Within HSE06@PBE, the (010) surface of Cd2SSe (space group Pmc21) (21.9 Å film) is found to have an IP of 6.25 eV.
Within optB88-vdW, a sheet of InSb3SeTe5 (space group Pm) (2 layers) (remark: doubtful) is found to have an IP of 4.95 eV.
Experimentally, GeS (orthorhombic layered, Pnma) has an ionisation energy of 5.74 eV (XPS). An atomically thin sheet of orthorhombic germanium monosulfide (3 layers thick) was studied in HSE06@PBE, where its IP equals 5.26 eV.
The (010) surface of Cd2HgS2Se (space group Cm) (4.1 Å film) was studied in PBE, where its IP equals 5.79 eV.
Within PBE, a sheet of Ga6Te3SeS2 (remark: doubtful) is found to have an IP of 5.56 eV.
a Sr2ZrTiO6(1 0 0) slab (space group I4/m, tetragonal) (thickness t = 11.2 Å) was studied in LDA, where its IP equals 6.43 eV.
As measured, Li3Sb (α, Na3As type, P63/mmc) has an ionisation energy of 3.9 eV (photoemissive threshold). Within optB88-vdW, the (110) surface of Li3Sb (space group Fm-3m) (4.6 Å film) is found to have an IP of 3.66 eV.
Experimentally, the (110) surface of GaSb (F-43m) has an ionisation energy of 4.91 eV ((110) face). a zinc blende gallium antimonide(1 1 0) slab (space group F-43m, cubic) (thickness t = 4.4 Å) was studied in PBE, where its IP equals 4.84 eV.